Computed values

DFT-PBEsol gives CoFePt2 in Pmmm a volume of 13 Å³ per atom. PET-OMat-S (machine-learned potential) predicts that wurtzite InSb in P6_3mc ((11-20) biaxial strain, ε = +1%) has a volume of 37 Å³ per atom. Measurements on unstrained InSb (F-43m) find a volume of 33.98 Å³/atom (diffraction). SevenNet-l3i5 (machine-learned potential) predicts that Hg2Mn4Se5Te in P3m1 has a volume of 29 Å³ per atom. PET-MAD-S 1.6 (machine-learned potential) gives Hg4S3Te in I-42m ((001) biaxial strain, ε = +1.2%) a volume of 28 Å³ per atom. PET-OMat-S+D3(BJ) (machine-learned potential) gives Li6S2HI in C2 a volume of 17 Å³ per atom. PBE+U predicts that BiCo3Li2O8 in R-3m has a volume of 11 Å³ per atom. DFT-PBE gives NiCO3 in R-3c (+0.5% biaxial strain in the (0001) plane) a volume of 9 Å³ per atom. Experimentally, unstrained NiCO3 (R-3c) has a volume of 9.05 Å³/atom (diffraction). GFN1-xTB (tight binding) gives CN8Si5 in I-4 a volume of 9 Å³ per atom.